Calculated properties

At the WC level, FeAu [P4/mmm] shows a mean density of states in a window of roughly ±0.2 eV centred on EF of 0.913 states/eV per atom, an average electron speed at the Fermi level of 3.373 10⁵ m/s, a near-EF spin polarization of -71.42 % and a largest local spin magnetic moment μ_spin of 2.934 μB. Measurements on FeAu (P4/mmm) find an ordered moment of 2.5 μB (film, for Fe).

According to PBEsol+SOC, C4H12Br4FeP [F-43m] has a largest local spin magnetic moment μ_spin of 3.655 μB and a max. abs. orbital moment on a single atom of 0.068 μB.